(010) Ba1 Co1 O3 surface in Cmcm, No. 63, 9.6 Å film | r2SCAN meta-GGA | largest spin moment on one atom: 2.020 μB
H4 Li3 Rh1 in Cmcm, No. 63, Vac_H^0 center (site 2 of 2), 48-atom cell | HSE06 hybrid DFT (remark: doubtful: the result may have an error that comes from the set-up or the analysis) | largest spin moment on one atom: 0.213 μB
(010) double perovskite La2CoPtO6 surface, 8.7 Å film | optB88-vdW | largest spin moment on one atom: 2.615 μB
Cm3CdO4 in R-3m | HSE06 hybrid DFT | largest spin moment on one atom: 6.539 μB
(010) Cl6 Er1 Na3 surface in P21/c, No. 14, 7.3 Å film | HSE06 hybrid DFT | largest spin moment on one atom: 2.963 μB
(100) Au1 Mn1 O3 surface in P21/m, No. 11, 13.3 Å film | DFT (PBEsol) (remark: not the ground state) | largest spin moment on one atom: 3.162 μB
Cl2 H4 Mn1 O1 S1 in C2, No. 5 | rev-vdW-DF2 | largest spin moment on one atom: 4.435 μB
(11-20) Mg1 Mn1 O6 Sc2 surface in R-3, No. 148, 5.3 Å film | DFT (PBEsol) | largest spin moment on one atom: 2.377 μB
Al1 Ge1 Te3, Vac_Al^0 center in a sheet, 40-atom cell | r2SCAN meta-GGA | largest spin moment on one atom: 0.204 μB
I6 Mg2 V1 in P-31m, No. 162, two-dimensional crystal, 1 layer | r2SCAN meta-GGA | largest spin moment on one atom: 2.656 μB
(110) Mo1 Ni1 O4 surface in Cmcm, No. 63, 4.7 Å film | HSE06 hybrid DFT | largest spin moment on one atom: 1.717 μB
Li1 O6 Ru1 Sc2 in P21/c, No. 14 | MS-PBEl (remark: not the ground state) | largest spin moment on one atom: 2.008 μB
(100) Ir1 O4 Rb4 surface in I4/m, No. 87, 16.3 Å film | r2SCAN+D3(BJ)-ATM (remark: not the ground state) | largest spin moment on one atom: 1.360 μB
(11-20) Br3 Cs1 Ni1 surface in P63/mmc, No. 194, 11.1 Å film | DFT (PBEsol) | largest spin moment on one atom: 1.372 μB
(100) C1 Na1 Np1 O5 surface in Pmn21, No. 31, 4.9 Å film | r2SCAN meta-GGA | largest spin moment on one atom: 2.149 μB
(010) La1 Mo1 O4 surface in C2/c, No. 15, 11.4 Å film | r2SCAN meta-GGA | largest spin moment on one atom: 1.149 μB
Ca1 F6 Na1 Y1 in P3, No. 143, H_i^0 center, 27-atom cell | DFT (PBEsol) (remark: doubtful) | largest spin moment on one atom: 0.672 μB
Al1 Cr3 Mn2 S8 in R-3m, No. 166 | SOGGA11 | largest spin moment on one atom: 4.138 μB
Al1 Fe1 O6 Sr2 in P4/mmm, No. 123, Vac_Sr^0 center, 40-atom cell | HISS | largest spin moment on one atom: 3.216 μB
Cr2 Se3 in P-31c, No. 163, Co_Cr center (site 2 of 3), 1 in 16 | HISS | largest spin moment on one atom: 3.234 μB
(100) orthorhombic GdInO3 surface, 8.8 Å film | r2SCAN meta-GGA | largest spin moment on one atom: 6.919 μB
Cl1 K1 Mo1 O5 P1 in P4/nmm, No. 129 | r2SCAN+D3(BJ)-ATM (remark: doubtful: the result may have an error that comes from the set-up or the analysis) | largest spin moment on one atom: 0.496 μB [experimental value: Cl1 K1 Mo1 O5 P1 (C2/m): ordered moment = 0.54 μB (for Mo, 1.5 K, neutron powder diffraction)]
Ba1 Ga1 S4 Sb1 in P21/m, No. 11, Br_S center (site 1 of 3), 1 in 16 | mTASK | largest spin moment on one atom: 0.158 μB
Hf2 S8 Sn1 V1 in P2/m, No. 10, two-dimensional crystal, 1 layer | HISS | largest spin moment on one atom: 1.085 μB